With PBEsol, we obtain for the neutral Se vacancy (next to 4 Cd) in monoclinic Cd4HgS2Se3 (Cm, No. 8) (30-atom cell) a calculated maximum gap around the Fermi energy of 0.367 eV and a calculated highest occupied to lowest unoccupied eigenvalue gap of 0.367 eV.
Calculations on VMo7 (P4/mmm) with PBEsol yield a lattice parameter along the a axis of 4.394 Å and a c of 6.219 Å.
With BEEF-vdW, we obtain for monoclinic InGa5PAs5 (P2, No. 3) a calculated maximum gap around the Fermi energy of 0.441 eV and a calculated highest occupied to lowest unoccupied eigenvalue gap of 0.441 eV.
With r²SCAN+rVV10, we obtain for tetragonal Ni2Cu (1 0 1) (I4_1/amd, No. 141) (10.3 Å film) a net magnetization of 0.42 μ_B/atom.
Calculations on the (010) surface of In2TiF6 (C2/m) (11.3 Å film) with HSE06 yield a conduction band minimum below the vacuum level of 4.21 eV.
With r2SCAN, we obtain for hexagonal Ta2RuFe3 (P6_3/mmc, No. 194) a net magnetization of 1.18 μ_B/atom.
With MACE-MPA-0 (machine-learned potential), we obtain for zinc-blende barium sulfide a cell volume per atom of 43.1 Å³/atom. In the lab, BaS (Fm-3m) shows a volume of 32.58 Å³/atom (diffraction).
With SevenNet-l3i5 (machine-learned potential), we obtain for a neutral O interstitial in PtNb2Se6 (C2/m) (27-atom cell, from the pure elements) (remark: doubtful: it includes the strain energy of another functional's geometry) a defect formation energy of 0.13 eV.
Calculations on tetragonal Nb2WMo (P4/mmm, No. 123) with HSE06 yield a calculated E_gap of 0.00 eV.
Calculations on a neutral H interstitial in ScInTe2 (R3m) (28-atom cell, from the pure elements) with HSE06 (remark: doubtful: it includes the strain energy of another functional's geometry) yield a defect formation energy of 0.57 eV.
Calculations on neutral Sn on the Au site (11-fold site) in monoclinic Ca2Au3Sn2 (C2/m, No. 12) (42-atom cell) with r²SCAN+SOC yield a density of states within about 0.4 eV of the Fermi energy of 0.289 states/eV per atom.
With HSE06, we obtain for rhombohedral Fe6Ga (10-11) (R-3m, No. 166) (10.2 Å film) a net magnetization of 2.44 μ_B/atom.
Calculations on tetragonal MoRu2Si (1 1 0) (P4/mmm, No. 123) (4.0 Å film) with HSE06 (remark: doubtful: it includes the strain energy of another functional's geometry) yield an E_surf of 2.77 J/m^2.
With r2SCAN, we obtain for monoclinic Li3LaAt6 (C2, No. 5) a lattice parameter along the a axis of 7.801 Å, a cell parameter along the b axis of 13.61 Å and a c of 7.793 Å.
Calculations on cubic Na4Cd4As3P (P-43m, No. 215) with LDA yield a ΔE_mix vs. F-43m NaCdAs and F-43m NaCdP of 2.081 meV/atom.
Calculations on hexagonal niobium ditelluride (P-6m2, No. 187) with r²SCAN+D3(BJ) yield a density of states within about 0.4 eV of the Fermi energy of 0.745 states/eV per atom.
Calculations on spinel Mg2VO4 with AM05 yield a density of states within about 0.4 eV of the Fermi energy of 0.372 states/eV per atom, a near-E_F spin polarization of 99.53 % and a largest on-site spin moment of 0.957 μB.
Calculations on orthorhombic V4Ni2Pd (Cmmm, No. 65) with LDA (remark: doubtful: it includes the strain energy of another functional's geometry) yield a formation energy per atom of -0.12 eV atom⁻¹.
Calculations on a neutral Y-on-Ga antisite in YGaI4 (C2/m) (36-atom cell) with LDA yield a calculated highest occupied to lowest unoccupied eigenvalue gap of 0.000 eV.
Calculations on a Fe substitutional on Ru in trigonal Ba3CaRu2O9 (P-3m1, No. 164) (16.7% Fe) with r2SCAN yield a density of states within about 0.4 eV of the Fermi energy of 0.043 states/eV per atom, a total magnetic moment per cell of 0.000 μB and a largest on-site spin moment of 2.378 μB.
Calculations on monoclinic RhAg2F8 (1 0 0) (C2/m, No. 12) (4.8 Å film) with r2SCAN (remark: doubtful) yield an E_surf of 0.26 J/m^2.
With HSE06, we obtain for tetragonal MnCo4Ga5 (1 1 0) (P4/mmm, No. 123) (7.9 Å film) (remark: doubtful: it includes the strain energy of another functional's geometry) an E_surf of 0.89 J/m^2.
With HSE06, we obtain for the (001) surface of LaPb (I41/amd) (16.6 Å film) a work function of 2.94 eV.
With MACE-MPA-0 (machine-learned potential), we obtain for a C substitutional on As in trigonal Al4N2PAs (P3m1, No. 156) (1 in 4) a substitution energy E_sub of 0.12 eV.